1. Sr$_{3}$As$_{2}$O$_{8}$ (space group R-3m, rhombohedral), at the lattice parameters of Sr$_{3}$Nb$_{2}$O$_{8}$: mBJ (remark: doubtful) harmonic mean of the directional hole effective masses 3.342 m_e
2. Y$_{8}$GaSb$_{3}$Te$_{4}$ (space group R-3m, rhombohedral): MACE-MPA-0 (machine-learned potential) second-order elastic constant C$_{44}$ 45.75 GPa, ν$_{VRH}$ 0.253, longitudinal wave speed c$_{L}$ in a polycrystal 4.111 km/s, transverse acoustic velocity v$_{T}$ in polycrystalline form 2.365 km/s, elastic-constant Debye temperature T$_{D}$ 253.0 K
3. chalcopyrite silver gallium disulfide (space group I-42d, tetragonal), ε$_{biax}$ = +1.2% in the (100) plane: HSE06 computed electronic band gap 2.2 eV; vs experiment: unstrained AgGaS2 (I-42d): band gap 2.7 eV (77 K, photoluminescence excitation)
4. Cr11Si5 (space group Pm-3m): r2SCAN+rVV10 (remark: doubtful) heat of formation -0.1 eV/atom
5. BaPbAu$_{2}$As$_{2}$ (space group P-3m1, trigonal), ε$_{biax}$ = -0.8% in the (11-20) plane: r²SCAN volume per atom 25 A^3/atom
6. Mo$_{2}$CoNi$_{2}$Si$_{4}$ (space group P3m1, trigonal): vdW-DF-cx density of states within about 0.2 eV of the Fermi energy 0.458 states/eV per atom
7. titanite-type CaSi2O5 (space group C2/c): PBEsol+D3 m$_{e}$* 0.44 m_e
8. Ru$_{7}$Co (space group Fm-3m, cubic): r²SCAN (remark: doubtful) Voigt–Reuss–Hill shear modulus 200.9 GPa, Young's modulus (Voigt–Reuss–Hill average) 499.8 GPa, second-order elastic constant C$_{44}$ 249.9 GPa, ν$_{VRH}$ 0.244, longitudinal wave speed c$_{L}$ in a polycrystal 7.005 km/s, transverse acoustic velocity v$_{T}$ in polycrystalline form 4.078 km/s
9. Ni3Zn (space group I4/mmm): r2SCAN+SOC highest spin magnetic moment among all atomic sites 0.662 μ_B, magnitude of the largest atomic orbital magnetic moment 0.067 μ_B
10. Cd4Hg2S5Se (space group P3m1): HSEsol computed direct gap E$_{g}$,dir 0.730 eV
11. Nb$_{2}$NiBi (space group P2$_{1}$/m, monoclinic), ε$_{biax}$ = +1% in the (010) plane: HSE06 volume per atom 18 A^3/atom
12. Cs2HgPo2 (space group C2/m): MN12-SX computed electronic band gap 1.2 eV